Calculated properties

compound & symmetry & theory & remark & result & experiment \\
\hline
CuZn$_{2}$GaSe$_{4}$ & P-42m & r2SCANh & - & computed band gap 1.41 eV & - \\
hexagonal K$_{3}$Bi & P6$_{3}$/mmc & HSE06 & - & computed band gap 0.48 eV & - \\
MgCl$_{2}$ & P-62m & vdW-DF-cx & - & ΔE$_{f}$ -1.78 eV/atom & MgCl2 (R-3m): formation enthalpy = -641.7 kJ/mol (298 K, reviewed thermochemical data) \\
ZrV$_{3}$S$_{8}$ & P-3m1 & LDA & - & net magnetization 0.00 Bohr magnetons per atom & - \\
Cs$_{2}$PtAs$_{2}$ & Cmcm & HSE06 & - & computed band gap 1.73 eV & - \\
CaSO$_{4}$ & Cmce & G0W0 from r2SCAN, before the exciton & - & computed G0W0 band gap without excitonic effects 9.77 eV & - \\
FePdGe$_{2}$ & P2$_{1}$/m & r²SCAN & - & net magnetization 0.00 Bohr magnetons per atom & - \\
NiOsO4 & P2/c & r²SCAN & - & ΔE$_{f}$ -1.16 eV/atom & - \\
BaSrTi2O6 & Fm-3m & r²SCAN & - & net magnetization 0.00 Bohr magnetons per atom & - \\
RbTlTe & Pnma & r2SCAN+rVV10 & - & mean atomic volume 39.1 A^3/atom & - \\
Ba$_{2}$Sr$_{3}$Cl$_{9}$ & Pmmn & r2SCAN+rVV10 & - & crystal density 3.66 g/cm³; decomposition energy (negative if stable) 68 meV/atom; E$_{coh}$ per atom 4.38 eV/atom; D(E$_{F}$) 0.42 per eV per atom & - \\
LiEuAlF6 & F-43m & r2SCAN+rVV10 & - & crystal density 4.65 g/cm³; decomposition energy (negative if stable) 25 meV/atom; E$_{coh}$ per atom 5.28 eV/atom & - \\
Ni$_{12}$GeSi$_{6}$ & R-3m & PBE & - & crystal density 6.58 g/cm³; decomposition energy (negative if stable) 197 meV/atom; E$_{coh}$ per atom 4.96 eV/atom; D(E$_{F}$) 0.31 per eV per atom & - \\
PtTeSe & P3m1 & optB86b-vdW & - & mean atomic volume 22.6 A^3/atom & - \\
MnTcCl5 & C2/m & r2SCAN+U+rVV10 & - & highest magnetic moment on any atom 4.43 μB; volume magnetization μ$_{0M}$ 0.00 T; energy change from FM to the most stable non-FM ordering -21 meV per magnetic atom & - \\
SrNiF6 & R-3m & r2SCAN+U & - & rigidity modulus 30 GPa; Young's modulus 77 GPa & - \\
BaCd$_{2}$O$_{3}$ & Pmmn & r²SCAN & - & crystal density 7.07 g/cm³; decomposition energy (negative if stable) 18 meV/atom; E$_{coh}$ per atom 3.89 eV/atom & - \\
CsMoP$_{2}$Se$_{7}$ & C2 & r²SCAN & - & ΔE$_{f}$ -0.46 eV/atom & - \\
Sm$_{3}$SnN & Pm-3m & r²SCAN & 4f moments left out & net magnetization 0.00 Bohr magnetons per atom & - \\
Ga$_{4}$AlAs$_{5}$ & I-4 & r²SCAN & - & ΔE$_{f}$ -0.49 eV/atom & - \\
Cs$_{4}$BiCl & P4/mmm & HSE06 & - & computed band gap 0.39 eV & - \\
Ba(OH)$_{2}$·H$_{2}$O & Pmc2$_{1}$ & PBE & - & computed band gap 4.34 eV & - \\
ScMn$_{2}$Fe$_{4}$Ga$_{4}$Ge$_{2}$ & Immm & r²SCAN & - & net magnetization 0.93 Bohr magnetons per atom & - \\
Sr2Ni3O6 & R-3c & r2SCAN+U & - & mean atomic volume 12.3 A^3/atom & - \\